First-principles data

Q: What does PBE give for PbZn<sub>2</sub>SSe<sub>2</sub> (P-3m1, no. 164)?
A: The B<sub>0</sub> is 64 GPa.

Task: estimate the HSE06@PBE result for Rb<sub>2</sub>Mg<sub>2</sub>SbBi (P4mm, no. 99).
Answer: calculated electronic band gap 1.2 eV

Task: estimate the rVV10 result for a nanosheet of CuInP<sub>2</sub>Se<sub>6</sub>.
Answer: calculated electronic band gap 0.5 eV

Task: estimate the PET-OMat-S (machine-learned potential) result for InAlAsBi (Pmm2) (on the lattice of InAlAsSb).
Answer: B<sub>0</sub> 55 GPa

Task: estimate the PBE result for W<sub>3</sub>MoO<sub>12</sub> (Pmmm, no. 47) (+0.5% strain applied along the [100] axis).
Answer: V/N 14 Å^3/atom

Task: estimate the PBEsol result for YNbO<sub>4</sub> (P-4m2, no. 115) (6 GPa).
Answer: V/N 11 Å^3/atom
When YNbO4 (C2/c) at ambient pressure is measured, the volume is 12.36 Å³/atom (diffraction).

Q: What does GW (G0W0@PBE) give for half-Heusler TiNiSi (+0.8% strain applied along the [111] axis)?
A: The calculated electronic band gap is 1.1 eV.

Task: estimate the PET-OMat-S (machine-learned potential) result for Ta<sub>3</sub>Ti<sub>2</sub>C<sub>5</sub> (C2/m, no. 12).
Answer: isotropic shear modulus μ (Hill approximation) 183.1 GPa, Young's modulus (Voigt–Reuss–Hill average) 452.9 GPa, Poisson's ratio ν<sub>H</sub> in the Hill approximation 0.237, polycrystalline longitudinal sound velocity 7.046 km/s, polycrystalline shear wave velocity 4.139 km/s and Debye characteristic temperature from elastic data 616.9 K

Task: estimate the HSE06 result for RbCsCuBr4 (I-4m2).
Answer: maximum site-projected spin moment 0.532 μ_B

Task: estimate the rSCAN result for BaSrZrTiO<sub>6</sub> (Pmm2, no. 25) (+1.5% (001) biaxial strain) (remark: doubtful).
Answer: harmonic mean of the directional hole effective masses 1.423 m₀

Q: What does r2SCAN+rVV10 give for WSSe (P-6m2)?
A: The formation energy per atom is -0.8 eV atom⁻¹.

Task: estimate the PBE+D3(BJ) result for HfSn<sub>4</sub>S<sub>8</sub>Se<sub>2</sub> (P3m1, no. 156).
Answer: V/N 23 Å^3/atom

Task: estimate the PBEsol result for GaAl<sub>5</sub>P<sub>3</sub>As<sub>3</sub> (P3m1, no. 156) (-1% (0001) biaxial strain).
Answer: ε<sub>s</sub> 11

Q: What does WC give for Sr2PdO3 (Immm) (+2% uniaxial strain along [001])?
A: The lowest zone-center optical phonon frequency (negative if imaginary) is -127.7 cm^-1.

Task: estimate the GW (G0W0@PBE) result for Ga<sub>2</sub>BP<sub>3</sub> (P3m1, no. 156).
Answer: calculated electronic band gap 1.5 eV

Q: What does PBE give for In<sub>4</sub>GaBi<sub>5</sub> (R3m, no. 160) (keeping the In<sub>4</sub>GaSb<sub>5</sub> lattice) (remark: doubtful)?
A: The N(E) within ~0.2 eV of E<sub>F</sub> is 0.094 states/eV per atom.

Task: estimate the r²SCAN result for Li<sub>5</sub>Co<sub>2</sub>Fe<sub>5</sub>O<sub>12</sub> (C2, no. 5).
Answer: magnetization M 1.3 μB/atom

Task: estimate the GFN1-xTB (tight binding) result for GeSi<sub>5</sub>N<sub>8</sub> (Pm, no. 6) (+1.5% (010) biaxial strain).
Answer: E<sub>strain</sub> 6.121 meV atom⁻¹ and mean in-plane normal stress in the tension-positive convention 5.559 GPa

Q: What does rigid-ion Morse (force field) give for cubic BaSnO3 (Pm-3m) (+1% uniaxial strain along [001], other dimensions held)?
A: The E<sub>strain</sub> is 1.129 meV atom⁻¹ and the uniaxial tensile stress (negative in compression) is 2.533 GPa.

Q: What does PBE give for SiHfCN (P4/mmm, no. 123)?
A: The N(E) within ~0.2 eV of E<sub>F</sub> is 0.280 states/eV per atom, the average electron speed at the Fermi level is 8.149 10⁵ m/s, the isotropic shear modulus μ (Hill approximation) is 111.1 GPa, the Young's modulus (Voigt–Reuss–Hill average) is 280.1 GPa, the stiffness matrix element C11 is 352.6 GPa and the stiffness matrix element C12 is 72.26 GPa.

Q: What does r²SCAN give for wolframite-type MnWO4?
A: The magnetization M is 0.0 μB/atom.

Task: estimate the r²SCAN result for K<sub>2</sub>Se<sub>3</sub> (Cmc2<sub>1</sub>, no. 36) (remark: without LO-TO splitting).
Answer: ω<sub>max</sub>(Γ) 250 cm^-1

Q: What does r²SCAN give for InGa<sub>3</sub>Al<sub>2</sub>N<sub>6</sub> (Pm, no. 6) (+2% strain applied along the [010] axis)?
A: The E<sub>strain</sub> is 3.772 meV atom⁻¹ and the uniaxial tensile stress (negative in compression) is 5.251 GPa.

Task: estimate the LDA result for In<sub>3</sub>Sb (Pmm2, no. 25) (-1.2% (100) biaxial strain).
Answer: first-shell In bond distance (max.) 3.433 Å and strain component in the direction normal to (100) 0.780 %